DFT results

| compound | space group | system | theory | remark | result | observed |
|---|---|---|---|---|---|---|
| SrY2O4 (strontium yttrium oxide) | Cmcm | - | DFT-r2SCAN | - | total magnetic moment per atom 0.00 μ_B/atom | - |
| Hg2CuSe3 | Cc | - | Meep, on r2SCAN | - | extinction ratio of the wire grid at 193 nm 28.7 dB; 193 nm transmittance as a wire-grid polarizer 28 % | - |
| La3Bi7 | Cmmm | - | DFT-r2SCAN | - | width of the spectral range with hyperbolic behavior 0.00 eV; chroma C* 2; L* 81; colour coordinate a* 0.00; CIE 1976 colour parameter b* -2; minimum principal-axis plasma energy ħω_p,min 3.45 eV | - |
| BiZn2O6P | Pnma | - | DD-RSH-CAM with spin-orbit coupling | - | theoretical DD-RSH-CAM Eg(min. direct) − Eg(fundamental) 0.00 eV | - |
| AlPt2Ba | Pmmn | - | DFT-r2SCAN | - | ΔEf -0.99 eV/atom | - |
| Nb5TiC5 | C2/m | - | r2SCAN, for the best-conducting or the mean polarisation | above a zero of ε1 at 0.93 eV that is too damped to count | lowest plasmon excitation energy (polarization-averaged or polarized along the best-conducting direction) 22.80 eV | - |
| CuNd3O | Cmcm | - | r2SCAN, from the optical spectrum | - | plasma frequency of the Drude term 2.96 eV | - |
| Sb8Te9 | R-3m | - | DFT-r2SCAN | - | total magnetic moment per atom 0.00 μ_B/atom | - |
| LaZnSbO | P4/nmm | - | DFT-r2SCAN | - | cell volume per atom 21.5 Å3/atom | - |
| WNa6N4 | P42/nmc | - | HSE06+D3 | - | theoretical minimum direct band gap 2.71 eV; density 4.20 g cm⁻³; E_hull (compound itself excluded from the hull) 10 meV/atom | - |
| Co2Ni | Pnma | - | DFT-r2SCAN | - | modulus of rigidity 98 GPa; Young's modulus E 255 GPa | - |
| Ca2Na5 | I4/mmm | - | DFT-r2SCAN | - | density 1.18 g cm⁻³; E_hull (compound itself excluded from the hull) 19 meV/atom; E_coh 1.35 eV/atom; total DOS at the Fermi energy 0.72 per eV per atom | - |
| beta-Li2TiO3 | C2/c | - | DFT-r2SCAN | - | ΔEf -2.87 eV/atom | formation enthalpy = -1671 kJ/mol, or -2.886 eV/atom (298.15 K, National Bureau of Standards selected value) |
| AuNa2Sb | Cmcm | temperature: 600, bands: hse06, doping: 19 | Boltzmann transport at a constant relaxation time (r2SCAN's bands fitted to HSE06's, with spin-orbit coupling) | - | Seebeck coefficient at 600 K and a hole concentration of 10¹⁹ cm⁻³ in the constant relaxation time approximation 380 μV/K; hole conductivity effective mass at 600 K and a carrier concentration of 10¹⁹ cm⁻³ 0.49 mₑ; Nv*K* (p-type, 10¹⁹ cm⁻³, 600 K) 2.8; peak thermoelectric power factor (PF) for holes at 600 K with a constant relaxation time of 10 fs 65.4 μW/(cm K²); best-axis power factor S²σ at optimal hole doping at 600 K for a relaxation time of 10 fs 131.1 μW/(cm K²); p-type power factor anisotropy at 600 K (best-axis peak over worst-axis value at the same doping) 37.6 | - |
| AlCo3Mn2(131) surface | Cmmm | - | DFT-r2SCAN | - | E_surf 2.42 J m-2 | - |
| Fe2P-type Pt2Ge | P-62m | - | DFT-r2SCAN | - | current spin polarization P (majority minus minority) 0.00 %; smallest principal value of the plasma frequency tensor 3.77 eV; ħω_p (largest principal component) 5.11 eV; ρ × λ 20.9 10⁻¹⁶ Ω m²; resistivity–mean free path product along the most favorable axis 14.6 10⁻¹⁶ Ω m²; ρλ along the worst axis 26.5 10⁻¹⁶ Ω m² | - |